Simulation summary

Within r2SCAN, PbNi8Gd2Ge in Immm is found to have a magnetic moment of 1.19 Bohr magnetons per atom.
Within MACE-MPA-0 (machine-learned potential), Sn4Pd2Ni in Cm (-4.5% equibiaxial strain in (010)) is found to have a cell volume per atom of 19.5 Å3/atom.
Within HSE12, Ni4Fe in I4/m is found to have an electronic DOS in a window of about ±0.2 eV centered on the Fermi energy of 0.273 states/eV per atom, a degree of spin polarisation around E_F of -33.55 % and a maximum local spin moment of 3.481 μ_B.
Within PBEsol, platinum silicide (PtSi) in C2/m is found to have a cell volume per atom of 15.5 Å3/atom. In the lab, PtSi (Pnma) shows a volume of 14.79 Å³/atom (diffraction).
Within PBEsol, D022 VPt3 in I4/mmm (-1% uniaxial strain along [001]) is found to have a magnetic moment of 0.10 Bohr magnetons per atom. In the lab, unstrained VPt3 (I4/mmm) shows a saturation moment per atom of 0.025 μB (4.2 K, high-field magnetization to 150 kOe).
Within HSE06, Ba3SrTa2O9 in P63/m (+0.8% biaxial strain in the (0001) plane) is found to have a relative change in the (0001) interplanar spacing of -0.855 %.
Within PBEsol+DMFT, Sn6Mn in Cmcm (at 2 GPa) is found to have a maximum long-time d-shell magnetic moment in the paramagnetic phase of 3.392 μ_B and a largest instantaneous d-shell magnetic moment of 3.569 μ_B.
Within PBEsol, AlYCO in R-3m is found to have a ΔH_f of -1.72 eV per atom.
Within PBEsol, RuLaSr2O6 in P-1 is found to have a cell volume per atom of 14.5 Å3/atom.
Within HSE06, HfInNaF6 in P312 is found to have a lattice parameter a of 5.888 Å, a lattice parameter c of 5.737 Å, a theoretical density of 4.147 g/cm^3, a mean NN distance of 2.126 Å, a shortest In nearest-neighbour distance of 2.839 Å and a distance from indium to the furthest atom in its first coordination sphere of 2.839 Å.
Within LDA, Ga2CuPS2 in I-4m2 (ε = +4.5% along [001], all other strain components zero) (remark: doubtful: the gap is so narrow that the bands may be inverted) is found to have a directional harmonic mean hole mass ⟨1/m_h*⟩⁻¹ of 0.178 m_e.
FeBiNa2O4 in P2/m (at the lattice parameters of Na2TlFeO4) was studied in r2SCAN (remark: doubtful), where its directional harmonic mean hole mass ⟨1/m_h*⟩⁻¹ equals 0.820 m_e.